First-principles data

formula; space group; case; theory; remark; result; measured
SbB3P3As; Cm; on the lattice of AlB3P3As; vdW-DF-C09; -; density of states within about 0.2 eV of the Fermi level 0.173 states/eV per atom; -
Co4Sn; R-3m; -; r²SCAN; -; theoretical band gap 0.00 eV; -
BiOF; P3m1; -; r2SCAN+D3(BJ); -; formation energy -1.68 eV per atom; -
CaLaGaGe; Amm2; -; PET-OMat-S (machine-learned potential); -; bulk modulus 50 GPa; -
In5GaSe6; Cm; -1% biaxial strain in the (001) plane; r2SCAN+D3(BJ); -; "energy relative to the unstrained cell 1.680 meV/atom; mean in-plane stress, positive in tension -0.919 GPa"; -
PtNi3Ge2; P3m1; -; r²SCAN; -; theoretical band gap 0.00 eV; -
Gd2BiO2; I4/mmm; +4.5% shear strain between [100] and [001]; BEEF-vdW; -; "density of states within about 0.2 eV of the Fermi level 0.145 states/eV per atom; spin polarisation near the Fermi level -13.94 %; largest spin moment on one atom 6.743 μB"; -
Sn4Ge3Si3; Imm2; -; r²SCAN; -; volume 26.5 Å³ per atom; -
Ca2RuCuO6; R3; -; MACE-MPA-0 (machine-learned potential); -; volume 11.9 Å³ per atom; -
RbKZnTe; F-43m; -; HSE06; -; "elastic constant C44 10.41 GPa; Poisson's ratio (Hill average) 0.249; longitudinal speed of sound in a polycrystal 2.690 km/s; transverse speed of sound in a polycrystal 1.556 km/s; elastic Debye temperature 152.6 K"; -
Fe5Ir; Amm2; -; optB86b-vdW; doubtful; net magnetic moment 0.00 μB per atom; -
Sc3IrO6; R-3; -0.5% biaxial strain in the (0001) plane; PBEsol; -; mean electron effective mass 2.57 electron masses; -
Mn6ZnGe; P-6m2; -; HSE06; -; "density of states within about 0.2 eV of the Fermi level 0.409 states/eV per atom; spin polarisation near the Fermi level -43.89 %; largest spin moment on one atom 3.442 μB"; -
HfPdSi; Pnma; -1.5% biaxial strain in the (001) plane; PBEsol; -; volume 15.5 Å³ per atom; unstrained HfPdSi (Pnma): volume 16.05 Å³/atom (diffraction)
W3Mo3Ni2; P4mm; -; MACE-MPA-0 (machine-learned potential); -; bulk modulus 279 GPa; -
RbScTe2; R-3m; -; r²SCAN; without LO-TO splitting; highest zone-center phonon frequency 234 cm⁻¹; -
Ti4RuNiAl6; Imm2; -; MACE-MPA-0 (machine-learned potential); -; volume 15.1 Å³ per atom; -
HgSe; P6_3/mmc; -; HSE06; doubtful: it includes the strain energy of another functional's geometry; formation energy -0.19 eV per atom; HgSe (α, F-43m): formation enthalpy -60 kJ/mol, or -0.311 eV/atom (298.15 K, third-law evaluation, gas flow vapour pressure)
BiSbTe3; -; nanosheet, +4% uniaxial strain along a shortest lattice vector; PBEsol; -; theoretical band gap 0.51 eV; -
V3GaC2; P6_3/mmc; -; HSE06; -; theoretical band gap 0.00 eV; -
CuAu5; C2/m; -; PBEsol; -; formation energy -0.01 eV per atom; -
KAt; Fm-3m; -; PBEsol; -; "Poisson's ratio (Hill average) 0.294; longitudinal speed of sound in a polycrystal 2.016 km/s; transverse speed of sound in a polycrystal 1.089 km/s; elastic Debye temperature 100.7 K"; -
SrP3; C2/m; at 3 GPa; mBJ; -; theoretical band gap 0.21 eV; -
CoPt; Pnma; -; r²SCAN; -; formation energy -0.12 eV per atom; CoPt (P4/mmm): formation enthalpy -25 kJ/mol (thermochemical compilation)
Hf4AlC2Se; P-6m2; -; PBEsol; -; volume 15.9 Å³ per atom; -
GeNbF6; Fm-3m; -; SOGGA; doubtful: the average over energy may be far from the value at the Fermi level itself, and can even change the other way; density of states within about 0.2 eV of the Fermi level 1.736 states/eV per atom; -
C6Cl4F8N2O6; P-1; -; PBE0-1/3+SOC; -; theoretical smallest direct gap 7.000 eV; -
Ir8AgAu; P2/m; -; PBEsol; -; volume 14.5 Å³ per atom; -
AsS2; Pa-3; -; LDA; doubtful: it includes the strain energy of another functional's geometry; energy relative to the P21 structure 245.2 meV/atom; -
AgPbBi2Te4; P2/m; at 2 GPa; PET-MAD-S 1.6 (machine-learned potential); -; volume 30.9 Å³ per atom; -
Cd4Sb2Se; I4/mmm; -; HSE06; -; density of states within about 0.2 eV of the Fermi level 0.316 states/eV per atom; -
Ti5Mn4Co; P4/mmm; -; OFR2; -; density of states within about 0.2 eV of the Fermi level 0.967 states/eV per atom; -